{"formula": "TiZr3Nb2N6", "sg": "#187", "xc": "r2SCAN+SOC", "energy of formation [eV per atom]": -1.65}
{"formula": "KSi", "sg": "P3m1", "xc": "DFT (LDA)", "theoretical band gap [eV]": 0.00}
{"formula": "Hg5MgS4Te2", "sg": "#156", "xc": "DFT-r2SCAN", "volume [Å³ per atom]": 28.4}
{"formula": "W4Mo", "sg": "Fmmm", "case": "+1.6% uniaxial strain along [010]", "xc": "PET-OMAD-S (machine-learned potential)", "lowest optical phonon at the zone centre (negative if imaginary) [cm⁻¹]": 72.94}
{"formula": "wurtzite GaP", "xc": "DFT-PBEsol", "lowest optical phonon at the zone centre (negative if imaginary) [cm⁻¹]": 74.16, "mean lattice thermal conductivity at 300 K [W/(m K)]": 108.4, "lattice thermal conductivity across the c axis at 300 K [W/(m K)]": 110.7, "mean lattice thermal conductivity at 300 K with a single isotope of each element [W/(m K)]": 119.9, "experiment": "GaP (F-43m): thermal conductivity = 110 W/(m K) (300 K); GaP (cubic, F-43m): thermal conductivity = 0.77 W/(cm K) (300 K)"}
{"formula": "Y2B3C", "sg": "#44", "xc": "MACE-MPA-0 (machine-learned potential)", "remark": "doubtful: the cell and its end members may not have kept one structure", "energy of mixing from YB2 and YC2 in the P6/mmm structure [meV/atom]": -69.84}
{"formula": "Ga2TeSe", "sg": "P4mm", "xc": "DFT-HSE06", "energy of formation [eV per atom]": -0.30}
{"formula": "CdPb4S2Se3", "sg": "Imm2", "xc": "AM05", "volume [Å³ per atom]": 36.0}
{"formula": "NbSi", "sg": "#63", "xc": "RPA@r2SCAN", "energy of formation [eV per atom]": -0.55}
{"formula": "Ca2PdAgP2", "sg": "P-6m2", "case": "on the lattice of Ca2PdCuP2", "xc": "DFT-r2SCAN", "density of states within about 0.2 eV of the Fermi level [states/eV per atom]": 0.158, "Drude plasma energy (mean over directions) [eV]": 4.247, "Drude plasma energy (in the basal plane) [eV]": 5.200, "Drude plasma energy (along c) [eV]": 0.172, "resistivity times mean free path, ρλ (mean over directions) [10⁻¹⁶ Ω m²]": 24.80, "resistivity times mean free path, ρλ (in the basal plane) [10⁻¹⁶ Ω m²]": 16.54}
{"formula": "GaAlS2Se", "sg": "#8", "case": "+2.4% uniaxial strain along [010]", "xc": "evGW@r2SCAN", "theoretical band gap [eV]": 3.79}
{"formula": "W3Fe5", "sg": "#123", "xc": "r2SCAN+rVV10", "remark": "doubtful: it includes the strain energy of another functional's geometry", "energy of formation [eV per atom]": 0.15}
{"formula": "B4P2AsSb", "sg": "Pmm2", "case": "at 10 GPa", "xc": "DFT-r2SCAN", "volume [Å³ per atom]": 12.8}
{"formula": "InSeF", "sg": "#12", "xc": "HSE06+D3(BJ)", "energy of formation [eV per atom]": -1.47}
{"formula": "CsSnH", "sg": "Ama2", "case": "+0.75% shear strain between [010] and [100]", "xc": "GW (G0W0@r2SCAN)", "theoretical smallest direct gap [eV]": 1.563}
{"formula": "VPb2Cl6", "sg": "#12", "xc": "r2SCAN+rVV10", "net moment [μB per atom]": 0.33}